SrVO3F [P4/nmm] by r2SCAN → volume 12.9 Å³/atom
SrFe5P3 [Cmcm] by r2SCAN → volume 14.5 Å³/atom
FeAlRh2O6 [P-6m2] by r²SCAN+U → volume 10.2 Å³/atom
Cr2MnP [I-4], no spin by r2SCAN → volume 11.1 Å³/atom
Bi2IrTe5 [P21/m] by r²SCAN+rVV10 → volume 32.8 Å³/atom
Rb3K4Mg8Ga8(NO)F48·H2O [P1] by r2SCAN → volume 14.2 Å³/atom
V3Co2Ru6Zn [P-3m1] by r2SCAN → volume 13.1 Å³/atom
MgNi15Ge4 [P4/mmm] by r2SCAN → volume 11.2 Å³/atom
Cu4Bi2O [P1] by r²SCAN+rVV10 → volume 17.3 Å³/atom
Mn2IrPd4Zn5 [P4/mmm] by r2SCAN → volume 13.9 Å³/atom
La2VO5 [P21/m] by r²SCAN+U → volume 15.3 Å³/atom
Au3Ru2Mo3O15 [P3] by r2SCAN → volume 12.7 Å³/atom
Sr2VO4F [P-1] by r²SCAN+rVV10 → volume 15.1 Å³/atom
Lu2BeO4 [I-42d] by r2SCAN → volume 12.3 Å³/atom
BaTiS3 [Cc] by r²SCANh → volume 23.7 Å³/atom; vs lab value: BaTiS3 (P63/mmc): volume = 22.92 Å³/atom (diffraction)
Ca2SnI3 [P-3m1] by r²SCAN+rVV10 → volume 37.5 Å³/atom